Task: estimate the r2SCANh result for Y17Zr6TiO36 (#1).
Answer: volume per atom 14 Å³ per atom

Task: estimate the r2SCAN+rVV10 result for Tl2Cd5Se8 (#119).
Answer: volume per atom 29 Å³ per atom

Q: What does r2SCANh give for HfSn15O32 (#69)?
A: The volume per atom is 12 Å³ per atom.

Task: estimate the PBE0 result for colquiriite LiCaAlF6.
Answer: volume per atom 12 Å³ per atom
Experiment gives LiCaAlF6 (P-31c) a volume of 11.63 Å³/atom (diffraction).

Task: estimate the r2SCAN result for CaSb4Te7 (P-3m1).
Answer: volume per atom 34 Å³ per atom

Task: estimate the r2SCAN result for NbCoRu (Ama2) (no spin).
Answer: volume per atom 14 Å³ per atom

Q: What does HSE06+D3 give for Bi2WO6 (#12)?
A: The volume per atom is 13 Å³ per atom.
In experiments on it, the volume is 14.40 Å³/atom (diffraction).

Task: estimate the r2SCANh result for Zn8HfTi7N16 (P1).
Answer: volume per atom 12 Å³ per atom

Q: What does r2SCAN+rVV10 give for MgRuB (#180)?
A: The volume per atom is 13 Å³ per atom.

Q: What does r2SCAN give for In2(TeO3)3 (Pnma)?
A: The volume per atom is 15 Å³ per atom.

Task: estimate the HSE06+D3 result for CuHg2AlSe4 (#82).
Answer: volume per atom 24 Å³ per atom

Task: estimate the r2SCAN result for Co3Sn7 (#229).
Answer: volume per atom 19 Å³ per atom